{"formula": "Ga3AlP4", "sg": "P-4m2", "xc": "HSE06@PBE", "calculated energy band gap [eV]": 2.25}
{"formula": "MnCoNi6", "sg": "R-3m", "xc": "PBEsol", "volume per atom [Å^3/atom]": 10.7}
{"formula": "Al4CuPt", "sg": "P4/mmm", "case": "at p = 2.5 GPa", "xc": "PW91", "mean density of states in a window of roughly ±0.2 eV centred on E_F [states/eV per atom]": 0.360}
{"formula": "BaMnSb2", "sg": "I4/mmm", "xc": "WC", "maximum site-projected spin moment [μ_B]": 3.823, "experimental value": "ordered moment 3.95 μB (for Mn, at 4 K, by neutron diffraction, on a single crystal)"}
{"formula": "Al3PAs2", "sg": "I-4m2", "xc": "PET-OMat-S (machine-learned potential)", "ΔE_f [eV/atom]": -0.52}
{"formula": "low kalsilite (AlKSiO4)", "xc": "WC", "calculated energy band gap [eV]": 4.71}
{"formula": "CdNiMn2", "sg": "P4/mmm", "xc": "LDA", "net spin moment [μ_B/atom]": 1.81}
{"formula": "ordered LiBr0.5Cl0.5", "sg": "Fd-3m", "xc": "revPBE+D3(BJ)", "remark": "doubtful: it includes the strain energy of another functional's geometry", "relative energy E_rel (reference: P4/mmm ordering) [meV atom⁻¹]": -5.945}
{"formula": "rubidium cadmium bromide (RbCdBr3)", "sg": "P6_3mc", "xc": "rSCAN", "structural energy difference relative to the Pm-3m form [meV atom⁻¹]": -18.77}
{"formula": "MoW2O9", "sg": "Cmmm", "case": "(001) in-plane biaxial strain of -1.6%", "xc": "PET-OMAD-S (machine-learned potential)", "volume per atom [Å^3/atom]": 14.6}
{"formula": "PbGe2", "sg": "P-3m1", "xc": "PBE", "ΔE_f [eV/atom]": 0.18}
{"formula": "GaInPAs", "sg": "P3m1", "xc": "PBEsol", "a-axis lattice constant [Å]": 4.068, "c-axis lattice parameter [Å]": 6.703, "ρ [g cm⁻³]": 5.020, "avg. NN distance r_NN [Å]": 2.430, "minimum first-shell coordination distance d_min of As [Å]": 2.482, "maximum distance from As to its first-shell neighbors [Å]": 2.634}
{"formula": "lead metastannate (PbSnO3)", "sg": "Cmcm", "xc": "PBE+D3(BJ)", "G_Hill [GPa]": 46.72, "polycrystalline Young's modulus (Hill) [GPa]": 120.2, "polycrystalline Poisson's ratio ν (Hill average)": 0.286}
{"formula": "TiZr2HfO8", "sg": "Cmmm", "xc": "PBE", "ΔE_f [eV/atom]": -3.33}
{"formula": "ordered Sn0.2Si0.3Ge0.5", "sg": "C2", "xc": "PET-OMat-S (machine-learned potential)", "remark": "without LO-TO splitting", "top zone-centre optical mode [cm-1]": 375}
{"formula": "BiSnSbSe4", "sg": "R3m", "case": "+2% [0001] uniaxial strain", "xc": "PBEsol", "mean density of states in a window of roughly ±0.2 eV centred on E_F [states/eV per atom]": 0.350, "energy difference ΔE with respect to the unstrained lattice [meV atom⁻¹]": 0.950, "tension-positive uniaxial stress [GPa]": 0.379}
{"formula": "SbAlP2", "sg": "P-4m2", "xc": "RPBE", "mean density of states in a window of roughly ±0.2 eV centred on E_F [states/eV per atom]": 0.301, "mean Fermi speed [10⁵ m/s]": 4.823}
{"formula": "WNbO4", "sg": "I-4m2", "case": "(001) in-plane biaxial strain of +2.4%", "xc": "r2SCAN", "a-axis lattice constant [Å]": 4.082, "c-axis lattice parameter [Å]": 8.469, "ρ [g cm⁻³]": 8.020, "avg. NN distance r_NN [Å]": 2.041, "minimum first-shell coordination distance d_min of Nb [Å]": 2.041, "maximum distance from Nb to its first-shell neighbors [Å]": 2.130}
{"formula": "NbCuO3", "sg": "R-3c", "xc": "HSE06", "calculated smallest valence-to-conduction band gap at the same k-point [eV]": 1.399, "experimental value": "NbCuO3 (C2/m): smallest direct gap 2.09 eV (powder, diffuse reflectance)"}
{"formula": "ordered Zr0.5Hf0.5O2", "sg": "P-4m2", "case": "(001) in-plane biaxial strain of +2%", "xc": "GLLB-SC", "calculated energy band gap [eV]": 6.89}
{"formula": "ordered Si0.5Ge0.25Sn0.25", "sg": "P-4m2", "case": "(110) in-plane biaxial strain of +1%", "xc": "WC", "calculated energy band gap [eV]": 0.00}
{"formula": "indium(I) chloride (InCl)", "case": "atomically thin sheet", "xc": "LDA", "harmonic mean of the directional hole effective masses [m_0]": 0.621, "in-plane ⟨Y_2D⟩ [N/m]": 11.89}
{"formula": "Zn3CdSe2Te2", "sg": "Pm", "case": "at p = 1.5 GPa", "xc": "PBEsol", "volume per atom [Å^3/atom]": 25.7}
{"formula": "Cu3CdO4", "sg": "P3m1", "xc": "HSE06", "net spin moment [μ_B/atom]": 0.38}
{"formula": "SnW3Se5Te3", "sg": "Pm", "xc": "PET-MAD-S 1.6 (machine-learned potential)", "remark": "doubtful: it includes the strain energy of another functional's geometry", "ΔE_f [eV/atom]": -0.19}
{"formula": "ZnNiTi6", "sg": "Pm-3", "xc": "PBEsol", "ρ [g cm⁻³]": 5.706, "avg. NN distance r_NN [Å]": 2.495, "a-axis lattice constant [Å]": 4.928, "Ti-site bond length averaged over the 14 nearest neighbours [Å]": 2.864}
{"formula": "NbTa4HfC6", "sg": "P3m1", "case": "+2.4% [11-20] uniaxial strain", "xc": "PBE", "mean density of states in a window of roughly ±0.4 eV centred on E_F [states/eV per atom]": 0.306}
{"formula": "greenockite (cadmium sulphide)", "xc": "PBEsol", "volume per atom [Å^3/atom]": 24.8, "experimental value": "volume 25.12 Å³/atom (diffraction)"}
{"formula": "Hf2ZrS3Se3", "sg": "P3m1", "case": "+1.5% biaxial strain in the (0001) plane, other dimensions held", "xc": "r2SCANh", "calculated smallest valence-to-conduction band gap at the same k-point [eV]": 1.959}
{"formula": "ordered InBr0.5I0.5", "sg": "Cm", "xc": "PET-OMAD-S (machine-learned potential)", "G_Hill [GPa]": 8.92, "polycrystalline Young's modulus (Hill) [GPa]": 23.22, "polycrystalline Poisson's ratio ν (Hill average)": 0.302, "polycrystalline longitudinal sound velocity [km s⁻¹]": 2.377, "polycrystalline transverse sound velocity [km s⁻¹]": 1.266, "Debye temperature (elastic) [K]": 131.9}
{"formula": "3R-MoS2", "sg": "R3m", "case": "+0.5% biaxial strain in the (0001) plane", "xc": "PBEsol", "CBM effective mass [m_0]": 0.63, "experimental value": "MoS2 (P63/mmc): electron mass 0.85 m_e (approximate, electron-doped surface layer, density of order 1e13 cm-2, ARPES)"}
{"formula": "β-Sn", "sg": "I41/amd", "xc": "PBEsol", "a-axis lattice constant [Å]": 5.825, "c-axis lattice parameter [Å]": 3.167, "ρ [g cm⁻³]": 7.336, "avg. NN distance r_NN [Å]": 3.018, "shortest interatomic distance involving Sn [Å]": 3.018, "experimental value": "a = 5.831, c = 3.182 Å (βSn, in Ni-P-Sn multiphase sample, may dissolve Ni, XRD), density 7.31 g/cm³ (white, tetragonal, 298 K)"}